{"compound": "GaSb", "system": "+2.25% uniaxial deformation along [111], cell otherwise fixed", "method": "GGA-PBEsol", "E(ε) − E(0) [meV atom⁻¹]": 3.987, "uniaxial stress (tension positive) [GPa]": 2.169}
{"compound": "hexagonal close-packed Mg", "experiment": "volume 23.24 Å³/atom (diffraction)", "method": "GGA-PBEsol", "average volume per atom [Å³ per atom]": 22.5}
{"compound": "cubic BaF2", "system": "(111) plane strained biaxially by -2%", "experiment": "unstrained BaF2 (Fm-3m): thermal conductivity 0.109 W/(cm K), or 10.9 W/(m K) (single crystal, 305 K), thermal conductivity 11.7 W/(m K)", "method": "PET-OMat-S (machine-learned potential)", "mean phonon thermal conductivity κph at a temperature of 300 K [W m-1 K-1]": 6.348, "phonon thermal conductivity perpendicular to the c-axis at 300 K [W m-1 K-1]": 6.599, "κL along the c axis at 300 K [W m-1 K-1]": 5.844, "directionally averaged lattice thermal conductivity at 300 K without isotope scattering [W m-1 K-1]": 6.363}
{"compound": "TiAg", "space_group": "P4/nmm", "system": "using the TiCd cell parameters", "method": "GGA-PBEsol", "remark": "doubtful", "⟨vF⟩ [10⁵ m/s]": 2.364}
{"compound": "AlBNAs", "space_group": "R3m", "method": "PBEsol+D3", "remark": "doubtful: the gap is so narrow that the bands may be crossed or inverted", "calculated minimum vertical band gap [eV]": 0.611}
{"compound": "Au", "space_group": "Fm-3m", "system": "+1% biaxial strain in the (001) plane", "experiment": "unstrained Au (fc cubic, Fm-3m): density 19.3 g/cm³ (293 K)", "method": "GGA-PBEsol", "crystallographic density Dx [g/cm³]": 19.22, "⟨dNN⟩ [Å]": 2.874, "minimum distance from Au to its nearest neighbors [Å]": 2.874, "maximum first-shell bond length around gold [Å]": 2.915, "εzz (z normal to the (001) plane) [%]": -1.877}
{"compound": "NiSe", "space_group": "P63/mmc", "system": "using the NiS cell parameters", "method": "GGA-PBEsol", "N(E) within ~0.2 eV of EF [states/eV per atom]": 0.502, "G_Hill [GPa]": 41.36, "Young's modulus (Voigt–Reuss–Hill average) [GPa]": 117.8, "stiffness matrix element C11 [GPa]": 318.9, "stiffness matrix element C12 [GPa]": 264.4, "stiffness matrix element C13 [GPa]": 222.6}
{"compound": "Ti2RuCu", "space_group": "P4mm", "method": "PET-OMAD-S (machine-learned potential)", "G_Hill [GPa]": 70.36, "Young's modulus (Voigt–Reuss–Hill average) [GPa]": 183.8, "stiffness matrix element C11 [GPa]": 224.4, "stiffness matrix element C12 [GPa]": 128.3, "stiffness matrix element C13 [GPa]": 122.4, "stiffness matrix element C33 [GPa]": 226.8}